DFT results

GFN1-xTB (tight binding) predicts that monoclinic AsB$_3$N$_2$ (C2/m, No. 12) has a V/N of 9.5 Å^3/atom. DFT-r2SCAN gives orthorhombic BiCu$_6$Ga (Pmm2, No. 25) a V/N of 14.1 Å^3/atom. PET-OMat-S (machine-learned potential) predicts that hexagonal Ge$_3$Si (P$\bar{6}$m2, No. 187) has a V/N of 22.9 Å^3/atom. Measurements on ScN (Fm-3m) find a volume of 10.94 Å³/atom (diffraction). DFT-PBE gives rock-salt scandium mononitride a V/N of 11.5 Å^3/atom.